DFT results

* LuMnO3 [P63cm]: r2SCAN+D3 average volume per atom 11.8 Å^3/atom [experiment: volume = 11.96 Å³/atom (293 K, diffraction)]
* BaFeF4 [Cmc21]: revPBE average volume per atom 16.7 Å^3/atom [experiment: volume = 15.33 Å³/atom (diffraction)]
* PtAs2 [Pa-3]: BEEF-vdW average volume per atom 18.9 Å^3/atom [experiment: volume = 17.70 Å³/atom (diffraction)]
* cubic AlP: B3LYP average volume per atom 21.0 Å^3/atom
* orthorhombic perovskite SmFeO3: revPBE average volume per atom 12.1 Å^3/atom [experiment: volume = 11.64 Å³/atom (296 K, diffraction)]
* antifluorite Li2Te: MACE-MPA-0 (a learned potential that was trained on PBE), at its own relaxed structure and not DFT's average volume per atom 23.0 Å^3/atom [experiment: volume = 22.93 Å³/atom (diffraction)]
* delta-Y2S3: RPBE average volume per atom 24.8 Å^3/atom [experiment: volume = 23.57 Å³/atom (293 K, diffraction)]
* full-Heusler Ni2TiSn: LAK average volume per atom 14.6 Å^3/atom [experiment: volume = 14.11 Å³/atom (diffraction)]
* CaTiSiO5 [C2/c]: PBEsol average volume per atom 11.4 Å^3/atom [experiment: volume = 11.43 Å³/atom (diffraction)]
* Pd2ZrSn [Fm-3m]: r2SCAN+D3 average volume per atom 17.6 Å^3/atom
* zinc-blende CdS [F-43m]: r2SCANh average volume per atom 25.3 Å^3/atom [experiment: volume = 24.81 Å³/atom (diffraction)]
* langasite-type Sr3Ga3TaSi2O14: PBEsol average volume per atom 13.1 Å^3/atom [experiment: volume = 13.15 Å³/atom (diffraction)]
* VAu2 [Cmcm]: r2SCANh average volume per atom 16.8 Å^3/atom [experiment: volume = 15.93 Å³/atom (diffraction)]
* BiCdO2Cl [P21/m]: PBE average volume per atom 20.9 Å^3/atom [experiment: volume = 18.65 Å³/atom (293 K, diffraction)]
* LiH [Fm-3m]: rVV10 average volume per atom 8.0 Å^3/atom [experiment: volume = 8.45 Å³/atom (diffraction)]
* BiSeI [Pnma]: r2SCANh average volume per atom 34.9 Å^3/atom [experiment: volume = 32.34 Å³/atom (293 K, diffraction)]